DFT results

| Crystal | Symmetry | System | Functional | Result | measured |
|---|---|---|---|---|---|
| MnFePd$_{3}$Ni$_{3}$ | No. 115 | ε = +1% along [110], all other strain components zero | DFT-PBE | mean nearest-neighbour distance 2.629 Å; minimum first-shell distance around Ni 2.622 Å; longest Ni bond length in the first coordination shell 2.684 Å | - |
| hexagonal close-packed yttrium | - | ε$_{biax}$ = +2.4% in the (0001) plane | DFT-PBE | wavenumber of the lowest-lying optical phonon at the Brillouin zone centre (negative if imaginary) 92.40 cm-1 | - |
| ZrSi$_{2}$O$_{6}$ | No. 21 | under 4.5 GPa pressure | HSE06@PBE | calculated smallest direct gap 7.081 eV | - |
| CdZn$_{3}$S$_{2}$Te$_{2}$ | No. 35 | - | DFT (r2SCAN) | lattice parameter along the a axis 8.281 Å; lattice parameter b 8.372 Å; unit-cell edge length c 5.832 Å; mass per unit volume 5.157 g/cc; mean nearest-neighbour distance 2.470 Å; minimum first-shell distance around Cd 2.569 Å | - |
| Ti$_{4}$PdPt$_{3}$Ge$_{4}$ | No. 215 | - | PET-MAD-S 1.6 (machine-learned potential) | speed of sound (longitudinal, polycrystalline) 4.937 km/s; S-wave velocity of the polycrystalline material 2.586 km/s; Debye temperature from elastic constants 331.9 K | - |
| Pb$_{2}$TiSnO$_{6}$ | No. 123 | - | PBE+U | directional harmonic mean hole mass ⟨1/m$_{h}$*⟩⁻¹ 0.486 m_e | - |
| cubic aluminum monophosphide | - | ε$_{biax}$ = -2% in the (001) plane | DFT-PBEsol | wavenumber of the lowest-lying optical phonon at the Brillouin zone centre (negative if imaginary) 443.6 cm-1; average high-frequency dielectric constant 8.304; zero-frequency electronic refractive index (directional average) 2.882; birefringence n$_{∥}$ − n$_{⊥}$ relative to the optic axis 0.038 | unstrained AlP (F-43m): electronic permittivity 7.54, refractive index 2.97 (at the band-gap energy) |
| HfCrN$_{2}$ | No. 164 | - | DFT (LDA) | mean density of states in a window of roughly ±0.2 eV centred on E$_{F}$ 0.423 states/eV per atom; mean Fermi speed 2.907 10⁵ m/s; electron spin polarization in an energy window around E$_{F}$ 21.88 %; maximum local spin moment 2.160 μB | - |